Simulation summary

[LAK] tetragonal ordered In0.5Al0.5P (#122), (001) biaxial strain, ε = -3%: calculated Eg (direct) = 2.553 eV [lab value: In0.5Al0.5P (zincblende random alloy, F-43m): smallest direct gap = 2.6 eV (film, low-temperature optical absorption)]
[GW (G0W0@r2SCAN)] tetragonal zinc germanium nitride (#122): calculated band gap = 3.04 eV [lab value: ZnGeN2 (Pna21): band gap = 3.4 eV (vapor-liquid-solid grown, photoluminescence)]
[r²SCAN] orthorhombic MnO3Pb2 (#71) (remark: not the ground state): theoretical density = 9.216 g/cm^3, avg. NN distance rNN = 2.173 Å, cell parameter a = 3.628 Å, length of lattice vector b = 3.894 Å, c-axis lattice parameter = 13.20 Å, ⟨d⟩ from the Pb site to its 7 NNs = 2.671 Å
[GGA-PBEsol] Au2CdI4 (P-42m): elastic tensor component C13 = 15.38 GPa, elastic tensor component C33 = 21.28 GPa, elastic tensor component C44 = 8.79 GPa, Poisson's ratio (Hill) = 0.344, vL (polycrystal) = 1.957 km s⁻¹, polycrystalline shear wave velocity = 0.955 km s⁻¹